DFT results

Within GGA-PBEsol, ScHfCoZn in P4mm, tetragonal (ferromagnetic order) (remark: doubtful) is found to have a maximum site-projected spin moment of 0.320 Bohr magnetons.
SrNiCuAu in Pm, monoclinic (+1% biaxial strain parallel to (100)) was studied in r²SCAN, where its maximum first-shell bond length around gold equals 3.334 Å and its out-of-plane strain normal to (100) equals -1.035 %.
TiMn4Al in F-43m, cubic (-1.5% biaxial strain parallel to (111)) was studied in rSCAN, where its volume equals 11.8 Å^3/atom.
Within HSE, Cd2Y4Au4ZnAgIn6 in Imm2, orthorhombic is found to have a heat of formation of -0.54 eV per atom.
Sn2MoSe2Te4 in P3m1, trigonal was studied in vdW-DF-C09, where its D(E) averaged from about 0.2 eV below to about 0.2 eV above E_F equals 0.438 states/eV per atom.
Within GGA-PBEsol, La3Au3AsP2H3 in R3, rhombohedral is found to have a heat of formation of -0.86 eV per atom.
TaAg8 in I4/mmm, tetragonal was studied in LDA (remark: doubtful: it includes the strain energy of another functional's geometry), where its heat of formation equals 0.21 eV per atom.
Hf5MoCo4 in P4/mmm, tetragonal was studied in r²SCAN, where its D(E) averaged from about 0.2 eV below to about 0.2 eV above E_F equals 0.571 states/eV per atom, its spin polarization near the Fermi level equals 31.52 % and its maximum site-projected spin moment equals 1.409 Bohr magnetons.
Au3Ag6Sn2Bi in P3m1, trigonal was studied in HSE, where its D(E) averaged from about 0.4 eV below to about 0.4 eV above E_F equals 0.269 states/eV per atom.
Within HSE, TaCuSi in P6_3/mmc, hexagonal (fixed HfCuSi cell) is found to have a C33 of 131.9 GPa, a C44 of 82.03 GPa, a Hill-averaged Poisson ratio of 0.352, a speed of sound (longitudinal, polycrystalline) of 4.391 km/s, a polycrystalline transverse sound velocity of 2.100 km/s and a θ_D from elastic constants of 282.8 K.
Within r²SCAN, La2Cu6Al in P-3m1, trigonal is found to have a volume of 17.4 Å^3/atom.
Within rev-vdW-DF2, AuCl3 in P21/c (+0.75% biaxial strain in the (001) plane) is found to have a volume of 26.1 Å^3/atom. As measured, unstrained AuCl3 (P21/c) has a volume of 26.81 Å³/atom (diffraction).
Within GGA-PBEsol, TmMn2Ge2 in I4/mmm, tetragonal (-1.5% biaxial strain parallel to (110)) (remark: doubtful) is found to have a D(E) averaged from about 0.2 eV below to about 0.2 eV above E_F of 2.332 states/eV per atom.
Mn3Fe3Pt2Ni2 in P4mm (at 1.5 GPa) was studied in r²SCAN, where its D(E) averaged from about 0.2 eV below to about 0.2 eV above E_F equals 0.607 states/eV per atom, its spin polarization near the Fermi level equals -21.89 % and its maximum site-projected spin moment equals 3.813 Bohr magnetons.
Within rMGGAC, MoFeGaC in P-3m1 is found to have a magnetic moment of 0.37 Bohr magnetons per atom.
Ga4Al3N2As5 in Imm2, orthorhombic was studied in PET-OMAD-S (machine-learned potential), where its heat of formation equals -0.28 eV per atom.
Within HSE, KBiSeTe in R3m, rhombohedral is found to have a unit-cell parameter a of 4.406 Å, a cell parameter along the c axis of 24.06 Å, a mass per unit volume of 5.598 g cm⁻³ and an average nearest-neighbor distance of 3.105 Å.
Within r²SCAN, PbCdSnSe3 in P3m1, trigonal is found to have a heat of formation of -0.57 eV per atom.
Co3Fe2Pt in P3m1, trigonal was studied in LDA, where its D(E) averaged from about 0.2 eV below to about 0.2 eV above E_F equals 1.146 states/eV per atom, its spin polarization near the Fermi level equals -64.55 % and its maximum site-projected spin moment equals 2.618 Bohr magnetons.
Within HSE, V2NbCu3 in P4/mmm, tetragonal (fixed V2NbIr3 cell) is found to have a calculated energy gap of 0.00 eV.
C6H8N8O8 in C2/m, monoclinic (under 1.5 GPa pressure) was studied in DD-PBE0, where its calculated energy gap equals 2.48 eV.
Within RPA@PBEsol, FeCoAl in P3m1, trigonal (remark: doubtful: it includes the strain energy of another functional's geometry) is found to have a heat of formation of -0.27 eV per atom.
BaMgSbH in P4/nmm, tetragonal was studied in GGA-PBEsol, where its volume equals 24.4 Å^3/atom.
LaNbP2 in R-3m, rhombohedral (fixed LaHfP2 cell) was studied in GGA-PBEsol, where its C13 equals 66.77 GPa, its C33 equals 163.7 GPa, its C44 equals 84.14 GPa, its Hill-averaged Poisson ratio equals 0.241, its speed of sound (longitudinal, polycrystalline) equals 5.484 km/s and its polycrystalline transverse sound velocity equals 3.201 km/s.